{"compound": "TaPd2", "space_group": "Immm", "method": "r2SCAN, from the optical spectrum", "free-carrier plasma energy [eV]": 5.55}
{"compound": "trigonal K1 La1 Li2 Sb2", "space_group": "#164", "method": "r2SCAN+rVV10", "V/N [Å³/atom]": 29}
{"compound": "cubic H3 Pd1 Sr1", "space_group": "#221", "method": "PBEsol, Reuss's bound at 300 K", "PBEsol Reuss bulk modulus KR at 300 K [GPa]": 80}
{"compound": "trigonal C16 Cs4 Mg1", "space_group": "#164", "method": "r²SCAN", "net magnetization [Bohr magnetons per atom]": 0.0}
{"compound": "orthorhombic Ba1 H2 I2 S1", "space_group": "#62", "method": "r2SCAN+rVV10", "density [g cm⁻³]": 4.22, "energy relative to competing phases [meV atom⁻¹]": -9, "energy of cohesion [eV per atom]": 3.29}
{"compound": "orthorhombic scandium oxychloride (ScOCl)", "space_group": "#59", "method": "r2SCAN+D4", "remark": "or more", "maximum directional electron effective mass [m₀]": 50}
{"compound": "orthorhombic C1 Hf3 Te1", "space_group": "#63", "method": "r²SCAN", "energy width of the hyperbolic regime [eV]": 0.00, "C* value in CIELAB colour space": 8, "lightness index L*": 75, "CIELAB red–green component": -1, "CIE 1976 colour parameter b*": 8, "minimum principal-axis plasma energy ħω_p,min [eV]": 2.10}
{"compound": "monoclinic O2 Sb2 Se3 Sr2", "space_group": "#15", "method": "HSE06", "computed band-gap energy [eV]": 1.6, "observed": "O2 Sb2 Se3 Sr2 (P21/c): band gap = 1.72 eV (powder, diffuse reflectance)"}
{"compound": "cubic As1 B3 Se6", "space_group": "#205", "system": "gap: HSE06, wavelength: 589, thickness: 500", "method": "r2SCAN with independent particles and HSE06's gap", "polarization anisotropy of the absorption onset [eV]": 0.00, "abs. coeff. (589 nm) [per μm]": 0.00, "independent-particle electronic dielectric constant": 4.83, "Abbe no.": 10.6}
{"compound": "Na5SiP3", "space_group": "C2/m", "method": "r²SCAN", "density [g cm⁻³]": 1.92, "energy relative to competing phases [meV atom⁻¹]": 65, "energy of cohesion [eV per atom]": 2.73}
{"compound": "tetragonal Pt2 Re1 W1", "space_group": "#123", "method": "PBE", "net magnetization [Bohr magnetons per atom]": 0.0}
{"compound": "LaOCl", "space_group": "R-3m", "method": "r²SCAN", "maximum phonon frequency ω_max at the Gamma point (no NAC) [cm-1]": 480, "dS/dΩ of the strongest Raman line within 120–400 cm⁻¹ [10⁻⁹ per cm and steradian]": 163.9, "total Raman efficiency S_tot in the 120–400 cm⁻¹ window without LO lines [10⁻⁹ per cm and steradian]": 425.2, "integrated intensity of the strongest Raman peak between 120 and 400 cm⁻¹ relative to the whole spectrum [%]": 32}